Calculated properties

* KLuS<sub>2</sub> [R-3m]: GGA-PBE (remark: without LO-TO splitting) top zone-centre optical mode 274 cm-1 [experimental value: highest zone-centre phonon = 287 cm⁻¹ (single crystal, 300 K, Raman)]
* ordered Sn<sub>0.5</sub>Ge<sub>0.5</sub>O<sub>2</sub> [P321]: WC calculated E<sub>g</sub>^dir 2.353 eV
* ordered CrW<sub>0.5</sub>Mo<sub>0.5</sub>N<sub>2</sub> [P3m1], (0001) in-plane biaxial strain of -1.2%: GGA-PBE (remark: doubtful) DOS near E<sub>F</sub> (about ±0.4 eV) 0.583 states/eV per atom
* Zr3Sn3N8 [R-3m]: GGA-PBEsol enthalpy of formation -0.70 eV per atom
* HfTi3Si8 [Amm2]: GGA-PBEsol lattice parameter along the a axis 7.160 Å, b lattice parameter 3.562 Å, cell parameter along the c axis 13.65 Å, crystal density 5.217 g/cm^3, average nearest-neighbor distance ⟨d<sub>NN</sub>⟩ 2.501 Å, shortest Si nearest-neighbour distance 2.379 Å
* tetragonal GeO<sub>2</sub>, (001) in-plane biaxial strain of -2%: RPBE orientationally averaged effective hole mass (harmonic average) 1.335 mₑ, strain-induced change in total energy 6.878 meV per atom, mean biaxial stress (tension positive) -5.718 GPa
* Hf<sub>2</sub>GeO<sub>6</sub> [Immm]: MACE-MPA-0 (machine-learned potential) volume per atom 10.3 Å³/atom
* ScCdSi [P-6m2]: r²SCAN DOS near E<sub>F</sub> (about ±0.4 eV) 0.444 states/eV per atom, largest normal-mode wavenumber at the simulation cell's Brillouin-zone center 298.0 cm-1
* TiV<sub>3</sub>O<sub>8</sub> [Pmm2]: GGA-PBE (remark: doubtful: the cells may differ in a second way, such as a distortion that only some of them made, so their differences needn't come from the stated change) volume per atom 10.2 Å³/atom
* Ta<sub>2</sub>O<sub>5</sub> [Pmm2]: r²SCAN orientationally averaged effective hole mass (harmonic average) 1.812 mₑ
* ZrSnTe<sub>4</sub> [P-3m1]: vdW-DF-C09 volume per atom 30.7 Å³/atom
* ordered Sn<sub>0.25</sub>Si<sub>0.25</sub>Ge<sub>0.5</sub> [R3m]: GGA-PBEsol volume per atom 24.8 Å³/atom
* ordered Ge<sub>0.75</sub>Si<sub>0.25</sub> [P3m1]: GFN1-xTB (tight binding) volume per atom 23.7 Å³/atom
* ordered W<sub>0.25</sub>Mo<sub>0.75</sub>Se<sub>2</sub> [P-6m2]: HSE06@PBE calculated band-gap energy 1.28 eV
* ordered NiIn<sub>1.5</sub>Al<sub>0.5</sub> [Cmmm], lattice fixed to that of Pt<sub>2</sub>In<sub>3</sub>Al: GGA-PBEsol average nearest-neighbor distance ⟨d<sub>NN</sub>⟩ 2.615 Å, mean bond length between the Ni site and its 8 nearest neighbours 2.713 Å
* InNbO<sub>4</sub> [Cmmm], (001) in-plane biaxial strain of +1%: HSE06@PBE calculated band-gap energy 3.97 eV
* AgPd<sub>2</sub>Au [Cmmm]: PET-OMat-S (machine-learned potential) min. optical phonon freq. at Γ (imag. as negative) -42.79 cm-1
* MoSSe, sheet, +1% biaxial strain in its plane: HSE (remark: doubtful) CBM depth below vacuum 4.55 eV
* W3Ti4MoSi8 [Pm], -0.8% biaxial strain in the (010) plane: r²SCAN volume per atom 14.2 Å³/atom
* InB<sub>7</sub>P<sub>5</sub>As<sub>3</sub> [Cm]: GGA-PBE crystal density 4.197 g/cm^3, average nearest-neighbor distance ⟨d<sub>NN</sub>⟩ 2.018 Å, lattice parameter along the a axis 22.59 Å, b lattice parameter 3.370 Å, cell parameter along the c axis 5.952 Å, angle β between the conventional lattice vectors a and c 95.34 degrees
* Pb<sub>3</sub>SnTi<sub>2</sub>O<sub>9</sub> [Pmm2]: r²SCAN calculated band-gap energy 2.53 eV
* LaYSc2O6 [R32]: SevenNet-0 (machine-learned potential) min. optical phonon freq. at Γ (imag. as negative) -153.5 cm-1
* Cs<sub>6</sub>CuAgO<sub>2</sub> [P-6m2], -1.5% biaxial (0001) strain at constant perpendicular cell length: GGA-PBEsol effective mass of electrons 0.51 mₑ
* ordered Sn<sub>0.25</sub>Si<sub>0.75</sub> [R3m], lattice fixed to that of GeSi<sub>3</sub>: r²SCAN (remark: doubtful: the gap is so narrow that the bands may be crossed or inverted) calculated E<sub>g</sub>^dir 0.815 eV
* RbNiPbO<sub>4</sub> [Pnma]: PBE+U maximum spin magnetic moment on a single atom 1.980 Bohr magnetons
* MnFe<sub>3</sub> [P4/mmm], (110) in-plane biaxial strain of +1%: GGA-PBE net spin moment 1.87 Bohr magnetons per atom
* tetragonal Ni2 Si2 Tm1 [I4/mmm]: GGA-PBE crystal density 7.584 g/cm^3, average nearest-neighbor distance ⟨d<sub>NN</sub>⟩ 2.452 Å, lattice parameter along the a axis 3.952 Å, cell parameter along the c axis 9.604 Å, mean bond length between the Ni site and its 4 nearest neighbours 2.303 Å
* WSSe, 2D sheet, both in-plane lattice constants changed by +3%: GGA-PBEsol average nearest-neighbor distance ⟨d<sub>NN</sub>⟩ 2.464 Å, thickness d from the bottommost to the topmost atom 3.173 Å, shortest Se nearest-neighbour distance 2.538 Å, largest Se–ligand distance in the first coordination shell 2.538 Å
* MnO<sub>2</sub> [P4<sub>2</sub>nm], (001) in-plane biaxial strain of +1%: GGA-PBE net spin moment 0.00 Bohr magnetons per atom
* ordered RbCaAs<sub>0.5</sub>Sb<sub>0.5</sub> [P4mm]: GGA-PBEsol static dielectric constant 12.8
* PbTiSe3 [Amm2], on the lattice of PbTiS3: GGA-PBE average nearest-neighbor distance ⟨d<sub>NN</sub>⟩ 2.464 Å, d<sub>avg</sub> (Se site to first-shell neighbours) 2.394 Å
* AuCuSn<sub>2</sub> [P-3m1], +3% [0001] uniaxial strain, lateral dimensions fixed: optB88-vdW (remark: doubtful) strain-induced change in total energy 7.421 meV per atom